Sc6AlN7 in #139 was studied in r²SCAN, where its lattice constant a equals 3.155 Å and its lattice constant c equals 30.97 Å.
Within GGA-PBEsol, substitutional phosphorus on the platinum site in 1T-PtTe2 (site fraction 1/9) (remark: doubtful) is found to have a density of states within about 0.4 eV of the Fermi level of 0.392 states/eV per atom.
Within MS0, TlGaSe2 in I4/mcm is found to have a volume of 27.0 Å³/atom. Measurements on it find a volume of 26.01 Å³/atom (diffraction).
Within DSH, a neutral rubidium-on-thallium antisite (site 1 of 2) in RbScTl2I6 in #146 (simulation box of 30 atoms) is found to have a computed widest gap near the Fermi level of 4.464 eV and a computed gap between filled and empty levels of 4.464 eV.